Simulation summary

Q: What does PBEsol give for Li3VO4 (Pmn21)?
A: The K0 is 66 GPa.

Q: What does r²SCAN+rVV10 give for rhombohedral K3La4InSe8 (R-3m)?
A: The K0 is 37 GPa.

Task: estimate the r²SCAN result for orthorhombic Rh3Bi2Te (Cmcm).
Answer: K0 129 GPa

Q: What does r²SCAN+U give for tetragonal SrCu2O4 (P4/mnc)?
A: The K0 is 70 GPa.

Q: What does r²SCAN give for monoclinic ScTiCo2Si2 (P21/m)?
A: The K0 is 150 GPa.

Q: What does r²SCAN+rVV10 give for PdSnTe3 (R-3m)?
A: The K0 is 41 GPa.

Task: estimate the r²SCAN result for tetragonal Ir2ZnTe (P4/nmm).
Answer: K0 43 GPa

Task: estimate the r²SCAN result for orthorhombic Mg2Ag3Ga (Cmmm).
Answer: K0 74 GPa

Task: estimate the r²SCAN result for Ba5Ge3 (P4/ncc).
Answer: K0 25 GPa

Q: What does r²SCAN+rVV10 give for rhombohedral NaLi5LaSb3 (R3m)?
A: The K0 is 40 GPa.

Q: What does r²SCAN give for rhombohedral CoInGa2(BO3)4 (R-3)?
A: The K0 is 208 GPa.

Task: estimate the r²SCAN result for monoclinic YPO4 (P21/c).
Answer: K0 136 GPa
Experiment gives YPO4 (zircon, I41/amd) a bulk modulus of 149 GPa (300 K, synchrotron powder XRD).